Li3LuBr6 (space group C2) was studied in r2SCAN+rVV10, where its net moment equals 0.00 μB/atom.

K4MoO5 (space group #2) was studied in r2SCAN, where its density equals 3.12 g/cm³ and its cohesive energy equals 4.32 eV/atom.

Within r2SCAN, La(OH)2Br (space group #11) is found to have an energy of formation of -2.22 eV/atom.

Within r2SCAN, the (001) surface of HfZr2 (space group C2/m) is found to have a surface energy of 1.83 J/m2.

Within r2SCAN, rhodium vanadate (space group #109) is found to have a volume of 10.1 Å³/atom.

monoclinic rubidium tantalate was studied in r2SCAN, where its volume equals 16.7 Å³/atom. As measured, RbTaO3 (C2/m) has a volume of 16.53 Å³/atom (diffraction).

NaYTa2N4 (space group #10) was studied in PBE, where its density equals 9.22 g/cm³, its energy above competing phases equals 20 meV/atom, its cohesive energy equals 6.48 eV/atom and its states at Fermi level equals 0.26 per eV per atom.

Within r2SCAN+rVV10, zinc hydroxide (space group #14) is found to have a calculated least direct gap of 2.93 eV.

sodium tetrafluoroaluminate (space group #5) (ion: Na, by: vacancy, directions: 1) was studied in a learned potential (on structures that it relaxed and DFT didn't), where its migration barrier for Na by vacancies, by a learned potential equals 0.16 eV.

a ScCoSn(101) slab (space group #62) was studied in RPBE, where its adsorption energy of H by RPBE equals -0.80 eV, its adsorption energy of O by RPBE equals -1.92 eV and its adsorption energy of H less that of O by RPBE equals 1.12 eV.

cotunnite-type CaH2 (space group Pnma) was studied in HSE06, where its calculated band gap equals 4.06 eV.

Within r2SCAN (Freysoldt), silicon-doped AlGaN alloy (85% Al, doping level 10^18 cm^-3, growth conditions T = 1050 °C and Δμ(N) = −0.3 eV) is found to have a log10 of the free electrons per cm³ of 16.49 and a supersaturation of the donor of 0.208 eV.